First-principles data

MoSi2-type TaNi2 | MACE-MPA-0 (machine-learned potential) | atomic volume 13.4 Å³ per atom [measured: volume 13.23 Å³/atom (diffraction)]
AgGaSn2 (space group P4/mmm) | r2SCAN+D3(BJ) | atomic volume 21.7 Å³ per atom